[DFT-r2SCAN] Hg4PbS5 (I4/mmm, No. 139), at 2 GPa: electronic density of states near the Fermi level (within about 0.2 eV) = 0.238 states/eV per atom
[MS1] Al5Ga3N7P (P3m1, No. 156): average volume per atom = 11.7 A^3/atom
[DFT-r2SCAN] Ni3Mo2CoGeSi5 (P4mm, No. 99): ΔHf = -0.23 eV atom⁻¹
[DFT-PBEsol] Ba2Sc2O5 (Pbam): average volume per atom = 15.3 A^3/atom
[mBEEF] Mn2Ge (P6_3/mmc, No. 194), -1% uniaxial strain along [0001]: electronic density of states near the Fermi level (within about 0.2 eV) = 0.513 states/eV per atom, spin polarization P close to the Fermi level = -22.42 %, largest local magnetic moment (spin contribution) = 3.355 μ_B
[PET-MAD-S 1.6 (machine-learned potential)] scheelite-type BaMoO4 (I41/a), -1.5% uniaxial strain along [100]: average volume per atom = 16.7 A^3/atom [experimental value: unstrained BaMoO4 (I41/a): volume 16.67 Å³/atom (298 K, diffraction)]
[DFT-PBEsol] PdCuAuIn (Pmmm): average volume per atom = 15.7 A^3/atom
[MACE-MPA-0 (machine-learned potential)] CuSbSe (Pmn21): wavenumber of the lowest-lying optical phonon at the Brillouin zone centre (negative if imaginary) = 48.85 cm-1
[DFT-r2SCAN] CoBa2PO6 (Fm-3m, No. 225), spins alternating (111) planes: electronic density of states near the Fermi level (within about 0.4 eV) = 0.456 states/eV per atom, largest local magnetic moment (spin contribution) = 2.881 μ_B
[DFT-PBEsol] ZnRhSr2N (P4/mmm, No. 123): lattice parameter a = 5.320 Å, unit-cell parameter c = 3.778 Å, mass per unit volume = 5.552 g/cm3, mean NN distance = 2.472 Å
[WC] Al2Ga4As3Sb3 (P3m1, No. 156): average volume per atom = 25.9 A^3/atom
[DD-RSH-CAM] Sr3ZrTi2O9 (P-3m1): theoretical min. direct gap = 5.022 eV
[DFT-r2SCAN] MnZnO3 (Cmcm, No. 63) (remark: doubtful): mh* (harmonic average over directions) = 3.053 m0
[DFT-PBEsol] TlAsP2Se6 (P2_1, No. 4): mass per unit volume = 5.266 g/cm3, mean NN distance = 2.332 Å, lattice parameter a = 6.689 Å, unit-cell parameter b = 7.914 Å, unit-cell parameter c = 9.711 Å, β angle of the conventional unit cell = 90.06 degrees
[DFT-HSE06] Ta7SrO9 (P4/mmm, No. 123): ΔHf = -2.36 eV atom⁻¹
[DFT-PBEsol] LiCa4TaNb2O12 (I4/mmm): electron band mass = 0.70 m0
[DFT-HSE06] Cd3Mg2Ba (P4/mmm, No. 123): ΔHf = -0.16 eV atom⁻¹
[PET-OMAD-S (machine-learned potential)] Ba2AgPd3Al4 (P-4m2): K0 = 71 GPa
[DFT-r2SCAN] In3Al2N4Sb (R3m): average volume per atom = 16.6 A^3/atom
[mTASK] C24H20ClNO2S2 (P-1) (remark: doubtful): mh* (harmonic average over directions) = 7.748 m0
[DFT (LDA)] MnWTi (I4mm, No. 107): electronic density of states near the Fermi level (within about 0.2 eV) = 0.450 states/eV per atom, mean Fermi velocity ⟨vF⟩ = 5.235 10⁵ m/s
[MACE-MPA-0 (machine-learned potential)] TiCaP2O8 (C2/m, No. 12): K0 = 68 GPa
[HSE06+D3] CS2 (P4_2/mnm, No. 136), at 0.5 GPa (remark: without LO-TO splitting): highest-frequency Γ mode without LO–TO splitting = 1550 cm-1 [experimental value: CS2 (Cmce) at ambient pressure: highest zone-centre phonon 1530 cm⁻¹ (ATR infrared)]
[rev-vdW-DF2] MnV2S4Se2 (P3m1, No. 156): ΔHf = -0.81 eV atom⁻¹